{"formula": "HfIrSb", "sg": "P-42m, No. 111", "xc": "vdW-DF3-opt2", "DOS near E_F (about ±0.4 eV) [states/eV per atom]": 0.349}
{"formula": "V₂Al₃", "sg": "P4/m, No. 83", "case": "aluminum-site indium (next to 6 Al and 6 V), on 1 of 18 sublattice sites", "xc": "r2SCAN+rVV10+SOC", "DOS near E_F (about ±0.4 eV) [states/eV per atom]": 0.645}
{"formula": "InGa2As2Sb", "sg": "Cm", "case": "neutral In vacancy, 36-atom cell, from the pure elements", "xc": "r2SCAN", "formation enthalpy [eV]": 3.44}
{"formula": "orthorhombic BiF₃", "lab value": "BiF3 (Fm-3m): volume 12.09 Å³/atom (295 K, diffraction)", "xc": "PBEsol", "V/N [Å3/atom]": 13.9}
{"formula": "Y₃Au₂Al", "sg": "P4/mmm, No. 123", "xc": "PET-MAD-S 1.6 (machine-learned potential)", "V/N [Å3/atom]": 23.3}
{"formula": "Ti₂CrRh", "sg": "P4/mmm, No. 123", "case": "(110) facet, slab thickness = 4.2 Å", "xc": "vdW-DF3-opt2", "E_vac − E_F [eV]": 4.28}
{"formula": "Co₂PtNiCu₄", "sg": "P3m1, No. 156", "xc": "r2SCAN", "lattice constant a [Å]": 2.560, "lattice constant c [Å]": 16.86, "D_calc [g/cm3]": 10.86, "average nearest-neighbour interatomic distance [Å]": 2.525, "closest atom–atom distance [Å]": 2.487}
{"formula": "Sc2PtRh7In6", "sg": "Pm", "xc": "r2SCAN", "formation energy referenced to the R-3m phases of ScRh₄In₃ and ScPt₄In₃ [meV atom⁻¹]": 6.389}
{"formula": "CaZnSbH", "sg": "R3m, No. 160", "case": "(11-20) facet, slab thickness = 8.6 Å", "xc": "PBEsol+D3(BJ)", "ionisation energy [eV]": 4.29}
{"formula": "AlSCl", "sg": "P3m1", "xc": "HSE06+BSE", "electron–hole binding energy of the lowest direct excitonic state [eV]": 0.710, "index of refraction at 589 nm (excitons included)": 2.082}
{"formula": "Nb₂RhCo₂", "sg": "P4/mbm, No. 127", "case": "rhodium-site nickel, on 1 of 6 sublattice sites", "xc": "r2SCAN+rVV10", "ΔE_sub [eV]": 0.85}
{"formula": "Rb₂KAs", "sg": "P6₃/mmc, No. 194", "case": "neutral fluorine interstitial defect, 32-atom supercell", "xc": "r2SCAN", "calculated largest eigenvalue gap in the neighborhood of the Fermi level [eV]": 0.505, "calculated HOMO-LUMO energy gap ΔE_HL [eV]": 0.000}
{"formula": "InGaS₃", "sg": "P6₁, No. 169", "case": "indium-site hafnium, on 1 of 6 sublattice sites", "lab value": "undoped InGaS3 (P61): band gap 2.73 eV (imaging spectroscopic ellipsometry)", "xc": "HSE06", "calculated largest eigenvalue gap in the neighborhood of the Fermi level [eV]": 2.386, "calculated HOMO-LUMO energy gap ΔE_HL [eV]": 0.513, "total spin moment m_s of the cell [Bohr magnetons]": 1, "max. atomic spin moment m_s [Bohr magnetons]": 0.360}
{"formula": "UCu₂Si₂", "sg": "I4/mmm, No. 139", "case": "(100) facet, slab thickness = 5.8 Å", "xc": "LDA", "remark": "doubtful: the result may have an error that comes from the set-up or the analysis", "max. atomic spin moment m_s [Bohr magnetons]": 2.159}
{"formula": "GdPt₂Ge₂", "sg": "P4/nmm, No. 129", "case": "(100) facet, slab thickness = 8.5 Å", "xc": "r2SCAN", "E_vac − E_F [eV]": 4.26}
{"formula": "Ti₂PdNi₂", "sg": "P4/mbm, No. 127", "xc": "TM", "remark": "doubtful: it includes the strain energy of another functional's geometry", "heat of formation [eV/atom]": -0.46}
{"formula": "Cu₆Zn₃Sn₃S₈Se₄", "sg": "Cm, No. 8", "case": "selenium-site phosphorus (site 4 of 4), 12.5% P substitution", "xc": "HSE06", "calculated largest eigenvalue gap in the neighborhood of the Fermi level [eV]": 0.800, "calculated HOMO-LUMO energy gap ΔE_HL [eV]": 0.000}
{"formula": "PtAl₃", "sg": "Pnma, No. 62", "case": "(100) facet, slab thickness = 3.4 Å", "xc": "AM05", "remark": "doubtful: it includes the strain energy of another functional's geometry", "surface energy σ [J/m2]": 1.42}
{"formula": "Bi₃SbSe₂Te₄", "sg": "Cm, No. 8", "xc": "LAK", "calculated VBM–CBM gap [eV]": 0.85}
{"formula": "Rb₃Lu₂ScPo₆", "sg": "C2/m, No. 12", "xc": "LC-ωPBE", "transverse elastic wave velocity in the polycrystal [km/s]": 1.614, "θ_D^el [K]": 159.5}
{"formula": "Nb₂O₃", "sg": "C2/c, No. 15", "xc": "PBEsol", "DOS near E_F (about ±0.2 eV) [states/eV per atom]": 0.283}
{"formula": "ordered Ge₅Sn₀.₅Si₁.₅C", "sg": "Cm, No. 8", "xc": "r2SCAN", "DOS near E_F (about ±0.4 eV) [states/eV per atom]": 0.105, "formation energy referenced to the Cmm2 phases of Ge₅Si₂C and Ge₅Sn₂C [meV atom⁻¹]": 17.41}
{"formula": "TiSi3TaC5", "sg": "P3m1", "case": "W substituting for Ta, 1 in 4", "xc": "PBEsol", "DOS near E_F (about ±0.4 eV) [states/eV per atom]": 0.190}
{"formula": "PdN₂O₆", "case": "free-standing 2D crystal", "xc": "HSE06", "calculated largest eigenvalue gap in the neighborhood of the Fermi level [eV]": 3.618, "calculated HOMO-LUMO energy gap ΔE_HL [eV]": 3.618}